[r2SCAN+SOC] (110)-oriented tetragonal SrZrPd2 surface [P4/mmm], t_film = 4.8 Å: theoretical bandgap = 0.00 eV
[DFT-PBEsol] (001)-oriented orthorhombic W2Mo surface [Cmcm], t_film = 8.9 Å: theoretical bandgap = 0.00 eV
[DFT-HSE06] tetragonal AgInSe2: theoretical bandgap = 0.93 eV [measured: band gap = 1.2 eV (chalcopyrite, direct)]
[HSE12] (001)-oriented monoclinic K2TiBr4I2 surface [C2/m], t_film = 6.2 Å: theoretical bandgap = 2.75 eV
[DFT-HSE06] cubic Sr8N4O [F-43m]: theoretical bandgap = 0.86 eV
[DFT-PBEsol] Hf2Co6B [Fm-3m], (111) surface, 12.9 Å film: theoretical bandgap = 0.00 eV
[DFT-HSE06] tetragonal Zr5RhZn4 [P4/mmm]: theoretical bandgap = 0.00 eV
[WC] tetragonal RuPt [P4/nmm]: theoretical bandgap = 0.00 eV
[DFT-HSE06] (10-10)-oriented rhombohedral V3Cr3Ge2 surface [R32], t_film = 3.8 Å: theoretical bandgap = 0.00 eV
[DFT-PBEsol] (11-20)-oriented hexagonal Au3Ag2In surface [P-6m2], t_film = 4.4 Å: theoretical bandgap = 0.00 eV
[DFT (LDA)] (100)-oriented tetragonal Mg5Au3 surface [I4/mcm], t_film = 10.6 Å: theoretical bandgap = 0.00 eV
[r2SCAN+rVV10] tetragonal Y3Ag2Ga [P4/mmm]: theoretical bandgap = 0.00 eV
[SOGGA] (010)-oriented monoclinic AuAg3 surface [C2/m], t_film = 8.6 Å: theoretical bandgap = 0.00 eV
[DFT-PBEsol] Ca3CuN2O [P4/mmm], (110) surface, 12.3 Å film: theoretical bandgap = 0.00 eV
[DFT-HSE06] (10-10)-oriented hexagonal Mg2IrAl3 surface [P63/mmc], t_film = 9.1 Å: theoretical bandgap = 0.00 eV
[HISS+SOC] Si2GeSn [P2/m], (100) surface, 20.0 Å film, hydrogen-capped: theoretical bandgap = 0.80 eV
[r2SCAN+rVV10] (110)-oriented tetragonal TiNi2Cu surface [P4/mmm], t_film = 10.7 Å: theoretical bandgap = 0.00 eV
[HSE06+D3] monoclinic W2MoS4Te2 [Cm], isolated sheet, 2-layer slab: theoretical bandgap = 0.92 eV
[DFT-r2SCAN] (010)-oriented orthorhombic Sr3Mg2Au3Sn surface [Amm2], t_film = 6.7 Å: theoretical bandgap = 0.00 eV
[DFT-PBEsol] Mg2GeS2Te [Cm]: theoretical bandgap = 0.65 eV
[TASK] (100)-oriented monoclinic LaBS3 surface [P21/m], t_film = 20.1 Å: theoretical bandgap = 2.48 eV [measured: bulk LaBS3 (Pna21): band gap = 3.18 eV]
[r2SCAN+SOC] tetragonal CaPdBN [P4/nmm]: theoretical bandgap = 0.00 eV
[DFT-r2SCAN] BaAu4As2, slab model of the (100) surface, around 12 Å in thickness, indices relative to the ordered structure's axes, outermost Au exchanged for Ag: theoretical bandgap = 0.00 eV
[DFT-HSE06] ScAuIn [P-6m2], (11-20) surface, 7.0 Å film: theoretical bandgap = 0.00 eV